DFT results

Within HSE06, Li4ZnTeO6 in C2/m is found to have a V/N of 9.1 A^3/atom. Within r²SCAN, In2 N1 Ni4 Pd2 in #123 is found to have a V/N of 13.0 A^3/atom. Within r²SCAN, In7 O48 W12 Zn1 in #1 is found to have a V/N of 18.2 A^3/atom. Au4 Ca1 In1 Zn1 in #119 was studied in MS2, where its V/N equals 18.9 A^3/atom. C6 Ge4 Hf12 Pb1 Tl1 in #174 was studied in r²SCAN, where its V/N equals 16.5 A^3/atom. lanthanum copper oxyselenide in #129 was studied in r²SCAN, where its V/N equals 18.1 A^3/atom. Experimentally, it has a volume of 18.19 Å³/atom (diffraction). Within PBE0, Ca15 O32 Sc1 Si7 Tl1 in #6 is found to have a V/N of 13.8 A^3/atom. Al4 Sb2 Sn1 Te1 in #111 was studied in r²SCAN, where its V/N equals 29.9 A^3/atom. Within r2SCAN+rVV10, H2 O2 Pb4 S5 Sr2 in #166 is found to have a V/N of 21.8 A^3/atom. Within r²SCAN, Cu6 Ga1 Ge1 in #187 is found to have a V/N of 12.3 A^3/atom. Within r²SCAN, beta-chromic phosphate is found to have a V/N of 10.3 A^3/atom. Measurements on CrPO4 (Imma) find a volume of 11.74 Å³/atom (diffraction). Al2 Bi2 Ca1 Mn4 O16 Pb1 in #6 was studied in r2SCAN+U+rVV10, where its V/N equals 12.0 A^3/atom. bismuth trioxide in #114 was studied in r²SCAN, where its V/N equals 17.4 A^3/atom. As measured, Bi2O3 (P-421c) has a volume of 16.88 Å³/atom (diffraction). Within r²SCAN, La2Gd4O9 in C2/m is found to have a V/N of 15.3 A^3/atom. KSrPO4 in Pnma was studied in r²SCAN, where its V/N equals 14.0 A^3/atom. Experimentally, KSrPO4 (Pnma) has a volume of 14.08 Å³/atom (293 K, diffraction). Within r2SCAN+rVV10, Pd7PtIn2Al2 in Pmm2 is found to have a V/N of 15.2 A^3/atom.